DFT results

Within DFT (r2SCAN), orthorhombic Cs$_2$As$_3$ (Fmmm) is found to have a ρ$_{calc}$ of 4.02 g/cm^3, an E$_{compound}$ − E$_{competing}$ phases of -39 meV/atom and an energy of cohesion of 2.59 eV atom⁻¹.

Within DFT (r2SCAN), orthorhombic Sr$_3$CoNbO$_7$ (Aea2) is found to have a ρ$_{calc}$ of 5.41 g/cm^3, an E$_{compound}$ − E$_{competing}$ phases of 47 meV/atom and an energy of cohesion of 5.81 eV atom⁻¹.

Within r²SCAN+rVV10, monoclinic BaBi$_2$W$_4$O$_{16}$ (C2/c) is found to have a net magnetization of 0.00 μB per atom.

Within hybrid DFT (HSE06), tetragonal Sr$_2$SnO$_4$ (P4$_2$/ncm) is found to have a formation enthalpy of -2.44 eV atom⁻¹.

orthorhombic CsLi$_2$(OH)$_3$ (Cmcm) was studied in DFT (r2SCAN), where its net magnetization equals 0.00 μB per atom.

Within r²SCAN+rVV10, AgSb4Se7 (P-3m1) is found to have a ρ$_{calc}$ of 6.15 g/cm^3, an E$_{compound}$ − E$_{competing}$ phases of 8 meV/atom, an energy of cohesion of 3.02 eV atom⁻¹ and an electronic DOS g(E$_F$) of 0.30 per eV per atom.

ZnGa2S4 (P-42m) was studied in DFT (r2SCAN), where its volume equals 20.7 Å3/atom.

Within r²SCAN+rVV10, Na3PS4 (I-43m) is found to have a formation enthalpy of -1.05 eV atom⁻¹.

Within the RPA on formation and cohesion (on r²SCAN's orbitals), MgZrO3 (R-3) (remark: from hcp Zr) is found to have an E$_f$ (RPA) of -3.36 eV atom⁻¹.

rhombohedral CsMgH$_3$ (R$\bar{3}$m) was studied in DFT (r2SCAN), where its bulk elastic modulus equals 25 GPa.

rhombohedral Gd$_3$CuO$_6$ (R$\bar{3}$) was studied in r²SCAN+U+rVV10, where its modulus of rigidity equals 44 GPa and its E-modulus equals 120 GPa.

Within hybrid DFT (HSE06), rhombohedral MgIrF$_6$ (R$\bar{3}$) is found to have a calculated smallest direct band-gap energy E$_g$,dir of 2.19 eV.

rhombohedral ZnAlSbTe (R3m) was studied in DD-RSH-CAM with spin-orbit coupling, where its calculated minimum direct energy gap less the fundamental gap with the dielectric-dependent range-separated hybrid DD-RSH-CAM equals 0.06 eV.

Within DFT (r2SCAN), trigonal Mg$_2$ZnAs$_2$ (P3m1) is found to have a formation enthalpy of -0.60 eV atom⁻¹.

trigonal Sr$_2$SF$_2$ (P$\bar{3}$m1) was studied in AFQMC on cohesion (with the RPA's size correction), where its AFQMC cohesive energy equals 5.10 eV atom⁻¹ and its relative correlation contribution to the cohesive energy equals 25 %.

Within DFT (r2SCAN), tetragonal ZrNbSn (I4/mmm) is found to have a bulk elastic modulus of 131 GPa.

Within an optimally tuned hybrid (PBE-based), Pb3Ti2O7 (I4/mmm) is found to have an optimally tuned short-range exact-exchange fraction of 15.1 % and a position variance ⟨r²⟩ − ⟨r⟩² of the tuning Wannier function of 2.34 Å².

Within r²SCAN+U, CoMnV4O12 (C2/m) is found to have a modulus of rigidity of 42 GPa and an E-modulus of 103 GPa.

monoclinic Sn$_5$Se$_6$(10$\bar{1}$) surface (C2/m) was studied in DFT (r2SCAN), where its electron work function equals 4.66 eV.

hexagonal TmPt$_2$B (P6$_2$22) was studied in DFT (r2SCAN) (remark: 4f moments left out), where its net magnetization equals 0.00 μB per atom.

rhombohedral Fe$_5$Co$_2$ (R$\bar{3}$m) was studied in DFT (r2SCAN), where its ρ$_{calc}$ equals 8.19 g/cm^3, its E$_{compound}$ − E$_{competing}$ phases equals -2 meV/atom, its energy of cohesion equals 4.83 eV atom⁻¹ and its electronic DOS g(E$_F$) equals 0.29 per eV per atom.

Within DFT (r2SCAN), Chevrel-phase BaMo$_6$Se$_8$ is found to have a volume of 22.5 Å3/atom.

orthorhombic LaScO$_3$ (Imma) was studied in r²SCAN+rVV10, where its calculated smallest direct band-gap energy E$_g$,dir equals 4.54 eV. In experiments on LaScO3 (Pnma), the band gap is 6.0 eV (onset of optical conductivity).

Within the RPA on formation and cohesion (on r²SCAN's orbitals), Y3GeSe2 (Immm) is found to have a cohesive energy in the random-phase approximation of 5.36 eV atom⁻¹ and an E$_f$ (RPA) of -1.79 eV atom⁻¹.

cubic FeRh$_3$Al$_4$ (Im$\bar{3}$m) was studied in DFT (r2SCAN), where its ρ$_{calc}$ equals 7.67 g/cm^3, its E$_{compound}$ − E$_{competing}$ phases equals 25 meV/atom, its energy of cohesion equals 5.33 eV atom⁻¹ and its electronic DOS g(E$_F$) equals 0.23 per eV per atom.

Within r²SCAN+rVV10, defect chalcopyrite CdGa$_2$Te$_4$(101) surface (I$\bar{4}$) is found to have a surface formation energy of 0.48 J/m².

Within r²SCAN+U, tetragonal FeTiSbO$_6$(100) surface (P4$_2$nm) is found to have a surface formation energy of 1.19 J/m².

Within r²SCAN+rVV10, rhombohedral CdAlSbTe(10$\bar{1}$4) surface (R3m) is found to have a surface formation energy of 0.69 J/m².

Within DFT (PBEsol), tetragonal LaNb$_2$Os$_2$ (I4/mmm) is found to have a ρ$_{calc}$ of 11.37 g/cm^3, an E$_{compound}$ − E$_{competing}$ phases of 48 meV/atom and an electronic DOS g(E$_F$) of 0.66 per eV per atom.

Within r²SCAN+U, monoclinic Ba$_3$Mo$_2$O$_8$ (C2) is found to have a formation enthalpy of -2.65 eV atom⁻¹.

Within DFT (r2SCAN), orthorhombic Ti$_5$Pb$_3$ (Cmcm) is found to have a ρ$_{calc}$ of 8.93 g/cm^3, an E$_{compound}$ − E$_{competing}$ phases of 42 meV/atom, an energy of cohesion of 4.09 eV atom⁻¹ and an electronic DOS g(E$_F$) of 0.65 per eV per atom.

Within derived from diffusion Monte Carlo on cohesion (with LDA's fixed nodes) and from the RPA on formation and cohesion (on r²SCAN's orbitals), orthorhombic P$_2$Se$_5$ (Fdd2) is found to have a cohesive energy missed by the RPA of 0.10 eV atom⁻¹.